First-principles data

According to DFT (PBE), a (110)-oriented film of AlP (~8 Å thick, outermost P replaced by N) has an ionisation energy of 4.96 eV.
According to PBE+D3, the cubic ordered K0.5Rb0.5Au(110) surface (space group Fm-3m) (11.6 Å thick film) has an ionisation energy of 2.11 eV.
According to HSE06@PBE, the orthorhombic GaAl2P3(010) surface (space group Imm2) (17.4 Å thick film) has an ionisation energy of 6.01 eV.
According to DFT (LDA), the orthorhombic ordered Ga0.2Al0.8As(100) surface (space group Imm2) (8.0 Å thick film) has an ionisation energy of 5.48 eV.
According to DFT (r2SCAN), the rhombohedral ScZnInO4(11-20) surface (space group R3m) (6.8 Å thick film) has an ionisation energy of 5.67 eV.
According to r²SCAN+rVV10, a sheet of Sb2Se3 (space group Pnma) (1 layer) has an ionisation energy of 5.35 eV. Experiment gives Sb2Se3 (orthorhombic, Pbnm setting, Pnma) an ionisation energy of 5.13 eV ((100) face, XPS valence band edge and secondary electron cut-off).
At the PBE0 level, the tetragonal Pb3SnSeTe3(110) surface (space group P4/mmm) (16.1 Å thick film) shows an ionisation energy of 4.70 eV.
According to rev-vdW-DF2, an atomically thin sheet of monoclinic WSeS (space group C2/m) (thickness of 2 layers) has an ionisation energy of 5.24 eV.
According to WC, an atomically thin sheet of CdMnCl4 has an ionisation energy of 6.23 eV.
According to SCAN, the (11-20) surface of InGaAlSb3 (space group P3m1) (6.6 Å film) has an ionisation energy of 4.83 eV.
According to HSEsol, the (100) surface of LaZnSbO (space group P4/nmm) (4.2 Å film) has an ionisation energy of 3.95 eV.
At the DFT (PBEsol) level, the (11-20) surface of Al2PSb (space group R3m) (12.4 Å film) shows an ionisation energy of 4.91 eV.
At the DFT (PBEsol) level, the rhombohedral InAlPAs(11-20) surface (space group R3m) (12.2 Å thick film) shows an ionisation energy of 5.16 eV.
According to DFT (r2SCAN), a substitutional P dopant in a sheet of C (doped with 3.12% phosphorus) has an ionisation energy of 4.60 eV.
At the HSE06@PBE level, the orthorhombic Ga3PAs2(010) surface (space group Imm2) (5.9 Å thick film) shows an ionisation energy of 5.59 eV.
At the HSE06@PBE level, an atomically thin sheet of massicot (PbO) (1L) shows an ionisation energy of 5.69 eV.
At the DFT (PBE) level, the (001) facet of galena (PbS) (space group Fm-3m) (9.0 Å thick film) shows an ionisation energy of 4.51 eV. Measurements on PbS (Fm-3m) find an ionisation energy of 5 eV (photoemission threshold).
According to DFT (PBE), the trigonal GeSiCSn(11-20) surface (space group P3m1) (3.7 Å thick film) has an ionisation energy of 4.69 eV.
At the HSE06@PBE level, the rock-salt SrO(001) surface (space group Fm-3m) (10.3 Å thick film) shows an ionisation energy of 4.82 eV.
At the PBE0@PBE level, a (11-20) film of LiGaS2 (about 8 Å thick (on the ordered crystal's own axes), with Se for the outermost S) shows an ionisation energy of 7.09 eV.
According to rev-vdW-DF2, an atomically thin sheet of monoclinic ordered SnSe0.5Te0.5 (space group C2/m) (thickness of 2 layers) has an ionisation energy of 4.42 eV.
At the hybrid DFT (HSE06) level, a (11-20)-oriented film of In2SbBi (around 7 Å thick, {110} surface in the parent cubic setting, substitutional P on the outermost Bi sites) shows an ionisation energy of 5.08 eV.
At the HSE06@PBE level, the trigonal GaAlAsSb(11-20) surface (space group P3m1) (4.2 Å thick film) shows an ionisation energy of 5.70 eV.
At the HSE06@PBE level, the cubic CdF2(110) surface (7.5 Å thick film) shows an ionisation energy of 9.04 eV. As measured, CdF2 (Fm-3m) has an ionisation energy of 11.7 eV (photoemission threshold, Ar-sputtered and annealed surface, UPS).